| formula | symmetry | case | functional | remark | result | expt. |
|---|---|---|---|---|---|---|
| Ti<sub>4</sub>O<sub>5</sub> | No. 87 | - | r2SCAN+U | - | mass density 4.74 g cm⁻³; energy above the lowest-energy combination of other phases 10 meV per atom | - |
| m-ZrLi<sub>2</sub>O<sub>3</sub> | - | - | PBE0 | - | calculated band-gap energy 6.35 eV | smallest direct gap 5.5 eV (powder, UV-vis diffuse reflectance) |
| LiAl2NbO6 | R3 | - | r2SCAN | - | heat of formation -2.99 eV/atom | - |
| Sr3MgTa2O9 | P-3m1 | - | r2SCAN | - | shear modulus G 95 GPa; Young's modulus E 236 GPa | - |
| Na3NbO4 | C2/m | - | r2SCAN | - | largest principal value of the r2SCAN BTE lattice thermal conductivity tensor at 300 K 2.27 W m-1 K-1 | - |
| FeNi<sub>2</sub>SbO<sub>6</sub> | No. 146 | (0001) surface plane | r2SCAN | - | E<sub>surf</sub> 1.16 J/m² | - |
| GaGeO<sub>3</sub> | No. 162 | - | HSE06 | - | net magnetization 0.00 μB/atom | - |
| Ga<sub>3</sub>PdSr<sub>2</sub> | No. 187 | - | r2SCAN | - | r2SCAN square-wire resistivity ρ (w = 8 nm, T = 300 K, any SOC correction included) 32.8 μΩ cm; r2SCAN Drude scattering time τ of electrons at 300 K, including any SOC correction 7.3 fs; ρ<sub>ph</sub>(77 K) from Ziman's formula (r2SCAN, with any SOC correction) 6.27 μΩ cm; plasma energy ħω_p calculated with r2SCAN, including any SOC shift 4.64 eV; temperature coefficient of the phonon-limited resistivity at 300 K (r2SCAN, with any spin-orbit correction) 0.347 % per K; maximum-to-minimum directional resistivity ratio from r2SCAN with any spin-orbit coupling correction 3.61 | - |
| CaZrB<sub>2</sub>O<sub>6</sub> | No. 148 | - | the Bethe-Salpeter equation (on r2SCAN's bands) | - | BSE-calculated electron–hole binding energy of the lowest-lying spin-singlet exciton 1.345 eV; E(S<sub>1</sub>) − E(T<sub>1</sub>) 216.8 meV; lowest bright exciton oscillator strength for optimally polarised light 0.83 per nm³; total oscillator strength density of the lowest-lying bright exciton 0.28 per nm³; energy of the first non-dark singlet exciton relative to the lowest singlet 0.000 meV; first bright exciton energy above S<sub>1</sub> 0.000 meV | - |
| MoIn<sub>2</sub>O<sub>6</sub> | No. 150 | - | r2SCANh | - | static dielectric constant ε<sub>0</sub> 28.7 | - |
| CdMg<sub>2</sub>Te<sub>3</sub> | No. 44 | temperature: 300 | r2SCAN+rVV10 | - | c-axis lattice thermal conductivity at 300 K from the Boltzmann transport equation with r2SCAN 5.11 W m-1 K-1 | - |
| Au<sub>2</sub>Se<sub>3</sub> | No. 43 | - | at 0 K, r2SCAN+rVV10 | - | largest linear electro-optic coefficient at constant strain 7.02 pm/V; largest n³r at constant strain 190.0 pm/V; clamped n³r/ε in the optimal direction (ε parallel to the applied field) 20.22 pm/V | - |
| Ga<sub>2</sub>AuTi | No. 123 | - | r2SCAN | - | mass density 10.04 g cm⁻³; energy above the lowest-energy combination of other phases -3 meV per atom; cohesive energy per atom 3.86 eV/atom; total density of states (TDOS) at E<sub>F</sub> 0.46 per eV per atom | - |
| Ba3Sc4O9 | R-3m | - | r2SCAN+rVV10 | - | net magnetization 0.00 μB/atom | - |
| (C<sub>4</sub>H<sub>4</sub>N<sub>2</sub>)(C<sub>2</sub>I<sub>2</sub>) | No. 2 | - | r2SCAN+rVV10 | - | heat of formation 0.31 eV/atom | - |
| La<sub>4</sub>SiO<sub>2</sub> | No. 63 | - | r2SCAN+rVV10 | - | shear modulus G 43 GPa; Young's modulus E 110 GPa | - |
| Sr2GaSbO6 | R-3 | - | HSE06 | - | calculated smallest direct gap 3.39 eV; calculated E<sub>g</sub>^SOC 3.34 eV; mass density 6.32 g cm⁻³; energy above the lowest-energy combination of other phases 13 meV per atom | Sr2GaSbO6 (I4/m): band gap 3.52 eV (powder, 295 K, diffuse reflectance); Sr2GaSbO6 (tetragonal, I4/m): density 6.22 g/cm³ |
| InCuMg<sub>4</sub> | No. 15 | (1 1 0) surface plane | r2SCAN | - | E<sub>vac</sub> − E<sub>F</sub> 3.96 eV | - |
| ordered MgTe<sub>0.25</sub>Se<sub>0.5</sub>S<sub>0.25</sub> | No. 31 | - | r2SCAN | - | heat of formation -1.40 eV/atom | - |
| MnP-type FeAs | - | - | r2SCAN | - | largest atom-resolved magnetic moment 2.02 Bohr magnetons; net magnetization 0.00 T; absolute DOS spin polarization at E<sub>F</sub> 0.00 %; energetic preference for ferromagnetism over the lowest-lying alternative ordering -148 meV per magnetic atom | ordered moment 0.5 μB (MnP type, for Fe, double-helical spin order) |
| Cu<sub>8</sub>Li | No. 2 | - | r2SCAN+rVV10 | - | mass density 8.39 g cm⁻³; energy above the lowest-energy combination of other phases 5 meV per atom; cohesive energy per atom 3.84 eV/atom; total density of states (TDOS) at E<sub>F</sub> 0.28 per eV per atom | - |
| CoSb2O4 | P42/mbc | - | r2SCAN | - | bulk modulus B<sub>0</sub> 59 GPa | - |
| TbBS<sub>3</sub> | No. 33 | - | HSE06 | 4f levels left out | calculated band-gap energy 3.30 eV | - |
| Ti<sub>2</sub>K<sub>2</sub>O<sub>5</sub> | No. 12 | - | HSE06 | - | calculated smallest direct gap 5.19 eV; mass density 2.99 g cm⁻³; energy above the lowest-energy combination of other phases -15 meV per atom | - |